DFT results

When Mg2Zn3S4Se (R3m) is calculated with hybrid DFT (HSE06), the calculated smallest direct gap is 2.871 eV.
When BGaAlP3 (P3m1) is calculated with hybrid DFT (HSE06), the calculated smallest direct gap is 1.878 eV.
We ran DFT (r2SCAN) on Ge4Sn2S4TeSe (Cm) (biaxial ε_∥ = -0.5%, (001) plane) (remark: doubtful: it relaxed to a cell whose proportions differ from the given one's by over 8%) and found that its calculated smallest direct gap is 0.435 eV.
We ran SCAN on TiIrMgAl (F-43m) (lattice fixed to that of TiIrZnAl) and found that its calculated smallest direct gap is 1.458 eV.
When Na2H2ClF3 (Pm) ((001) in-plane biaxial strain of +4.5%, no out-of-plane cell relaxation) is calculated with M11-L, the calculated smallest direct gap is 3.862 eV.
We ran hybrid DFT (HSE06) on Ca2GeO4 (Pbam) and found that its calculated smallest direct gap is 4.725 eV.
We ran AM05+U on Ba2Zn2Sb2O (P63/mmc) (on the lattice of Sr2Zn2Sb2O) and found that its calculated smallest direct gap is 0.961 eV.
When KNa2Au3SbP (R3m) is calculated with DFT-PBEsol (remark: doubtful: the gap is so narrow that the bands may be crossed or inverted), the calculated smallest direct gap is 0.285 eV.
We ran hybrid DFT (HSE06) on CdZnSSe (Pmm2) (biaxial ε_∥ = +2.4%, (001) plane) and found that its calculated smallest direct gap is 2.035 eV. Measurements on Cd0.5Zn0.5S0.5Se0.5 (wurtzite, P63mc) find a band gap of 2.43 eV (film, 300 K, optical transmission).
When BeO (P42/mnm) (+2% uniaxial strain along [110]) is calculated with hybrid DFT (HSE06), the calculated smallest direct gap is 9.075 eV, the energy relative to the unstrained cell is 3.161 meV/atom and the uniaxial stress, positive in tension is 7.165 GPa. Experimentally, unstrained BeO (wurtzite, P63mc) has a band gap of 10.59 eV.
We ran DFT (LDA) on rock salt GaN ((111) in-plane biaxial strain of -3%, no out-of-plane cell relaxation) and found that its calculated smallest direct gap is 3.562 eV. Experiment gives unstrained GaN (wurtzite, P63mc) a band gap of 3.4 eV (at Γ).
We ran hybrid DFT (HSE06) on MgGeN2 (P6_3/mmc) and found that its calculated smallest direct gap is 1.327 eV and its hole mass (harmonic mean over directions) is 1.019 m_e. As measured, MgGeN2 (Pna21) has a band gap of 4.28 eV (film, optical transmittance).
We ran PBE0 on GeSiO4 (I4_1md) (ε_[110] = +1%, uniaxial) and found that its calculated smallest direct gap is 5.978 eV.
When MgZnO2 (P-4m2) is calculated with GW (G0W0 from r²SCAN), the calculated smallest direct gap is 4.127 eV. Experiment gives MgZnO2 (alloy, P63mc) a band gap of 4.5 eV (film).
We ran hybrid DFT (HSE06) on BeCdSn2As4 (I-4) and found that its calculated smallest direct gap is 0.796 eV.
When CdBe4S2Se3 (Imm2) (+3% uniaxial deformation along [010], cell otherwise fixed) is calculated with hybrid DFT (HSE06), the calculated smallest direct gap is 3.116 eV.